How well do first-principles methods describe LiBC (P63/mmc)?

Lattice constant c
- calculated, GGA-PBEsol: 6.949 Å
- calculated, GGA-PBE: 7.023 Å
- calculated, r2SCAN meta-GGA: 6.99 Å
- expt.: 7.055 Å (hexagonal layered, ordered B-C layers, 300 K, x-ray powder diffraction)
- expt.: 7.054 Å (Rietveld refinement of powder diffraction)